NaV2O4 (C2/c): calculated and measured properties

Volume: calculated: DFT (r2SCAN) 11.68 Å³/atom; r²SCAN+D4 11.54 Å³/atom; vdW-DF-cx 11.18 Å³/atom; DFT (LDA) 10.61 Å³/atom; HSEsol 11.48 Å³/atom; optB88-vdW 11.27 Å³/atom; RPBE 12.43 Å³/atom; DFT (PBE) 11.85 Å³/atom; r²SCAN0 11.59 Å³/atom; rev-vdW-DF2 11.22 Å³/atom; hybrid DFT (HSE06) 11.8 Å³/atom; DFT (PBEsol) 11.19 Å³/atom; PBE0 11.8 Å³/atom; B3LYP 12.11 Å³/atom | experiment: 11.58 Å³/atom (293 K, diffraction)